Simulation summary

According to r2SCAN+rVV10, the (001) surface of Mg2Cd3TeSe4 (I-4m2) has a surface energy of 0.57 J/m².
At the DFT-r2SCAN level, orthorhombic rubidium disilicate (Ibam) shows a volume of 17.5 Å³ per atom.
According to r2SCAN, of the electrons alone, at long wavelengths, triclinic Sb2Si2O7 (P-1) has a birefringence of 0.133 and a refractive index of 1.845.
According to r2SCAN+rVV10, tetragonal Zn3Sn3As2P4 (I-42d) has a shear modulus of 41 GPa and a Young's modulus of 103 GPa.
At the DFT-r2SCAN level, gurimite (barium orthovanadate) shows a volume of 15.9 Å³ per atom. When it is measured, the volume is 15.88 Å³/atom (diffraction).
At the LDA against the same mixture relaxed again level, monoclinic Na2As7Te12 (C2/m) (compare: mixture) shows an energy in LDA above the mixture of its competing phases of 38 meV per atom.
According to DFT-r2SCAN, a neutral Cu vacancy in Cu2InGaSe4 (Pmn21) (Cu-rich) has a formation energy of 0.15 eV.
At the DFT-r2SCAN level, orthorhombic BaLa4Au4 (Immm) shows a shear modulus of 14 GPa and a Young's modulus of 38 GPa.
According to DFT-r2SCAN, tetragonal GaZr4Sn3Te2S2 (P-42m) has a net magnetic moment of 0.00 μB per atom.
At the G0W0 with spin-orbit coupling level, orthorhombic CdSe2 (Pnnm) shows a calculated band gap of 0.97 eV.
According to DFT-r2SCAN, monoclinic CsCu6O8 (C2/m) has a calculated band gap of 0.10 eV.
According to DFT-r2SCAN, the (010) orthorhombic Sc2Si3 surface (Cmcm) has a work function of 5.05 eV.
At the the study of a defect (r2SCAN, along one configuration coordinate) level, P at the S position (P_S) in orthorhombic silver thioarsenate (Pmn2_1) shows a defect's Huang-Rhys factor of 7.8 and a room-temperature width of the acceptor's emission band of 0.28 eV.
According to r2SCAN+rVV10, 2H delafossite AuAlO2 has a volume of 11.0 Å³ per atom.
According to r2SCAN+rVV10, Mg2GaSbN4 (Pc) has a shear modulus of 74 GPa and a Young's modulus of 191 GPa.
According to DFT-r2SCAN, CsTlZnB2O5 (P-1) has a mean surface energy of the equilibrium shape of 0.19 J/m², a share of the equilibrium shape on its main form of face of 54 %, a flatness of the equilibrium shape of 2.28, an elongation of the equilibrium shape of 1.81, a sphericity of the equilibrium shape of 0.71 and a formation energy of a 5 nm particle of -2.031 eV per atom.
At the DFT-r2SCAN level, the (110) cubic Zr3Ni6Be2 surface (Im-3m) (spin-restricted) shows a surface energy of 2.19 J/m².
At the DFT-PBEsol level, hexagonal KNiV3O9 (P-6c2) shows a volume of 15.3 Å³ per atom.
At the r2SCAN+rVV10 level, LiMo3Re3Te8 (R3) shows a net magnetic moment of 0.00 μB per atom.
At the DFT-r2SCAN level, the (210) half-Heusler TiFeSb surface shows a surface energy of 1.64 J/m².
At the DFT-r2SCAN level, the (0001) trigonal Sc4Hg2C3 surface (P-3m1) shows a work function of 3.54 eV.
At the DFT-r2SCAN level, ZnGeO3 (C2/c) shows a net magnetic moment of 0.00 μB per atom.
According to HSE06, as a correction to r2SCAN, the (121) triclinic Cs4TlPb2BiF12 surface (P-1) has an ionisation energy by HSE06 of 5.65 eV and an electron affinity by HSE06 of 1.71 eV.
At the DFT-HSE06 level, monoclinic Cu2CdSiS4 (Pc) shows a calculated least direct gap of 2.55 eV and a calculated band gap with spin-orbit coupling of 2.54 eV. In experiments on Cu2CdSiS4 (Pmn21), the band gap is 2.52 eV (powder, UV/Vis/NIR diffuse reflectance).
At the DFT-r2SCAN level, rhombohedral Mg3Mo6As2Se6 (R-3) shows a calculated band gap of 1.28 eV.
At the r2SCAN+rVV10 level, trigonal cesium nitrate (P3_1) shows a calculated band gap of 3.99 eV.
At the DFT-HSE06 level, Ca6La6BiGa17O6S36 (P1) shows a net magnetic moment of 0.00 μB per atom.
According to r2SCAN+rVV10, cubic ScAgSi (F-43m) has a shear modulus of 42 GPa and a Young's modulus of 110 GPa.
At the DFT-r2SCAN level, orthorhombic copper silver selenide (Cmcm) shows a formation energy of -0.11 eV per atom.
According to DFT-r2SCAN, tetragonal Ba4La2Cu5TaO14 (P4/mbm) has a density of 6.90 g/cm³, an energy above competing phases of 0 meV/atom, a cohesive energy of 5.60 eV/atom and a states at Fermi level of 0.11 per eV per atom.
At the DFT-r2SCAN level, orthorhombic RuSiAsP (Pmc2_1) shows a formation energy of -0.34 eV per atom.
At the DFT-r2SCAN level, Ga(OH)2F (Cc) shows a density of 4.02 g/cm³, an energy above competing phases of 28 meV/atom and a cohesive energy of 4.09 eV/atom.